* BaUZrO6 (space group P-31c): r²SCAN + SOC r²SCAN bandgap including SOC 2.18 eV
* WMoSe4 (space group P-3m1): r²SCAN + SOC r²SCAN bandgap including SOC 0.96 eV; vs experiment: Mo0.5W0.5Se2 (monolayer, P63/mmc): optical gap 1.57 eV (monolayer, 300 K, photoluminescence)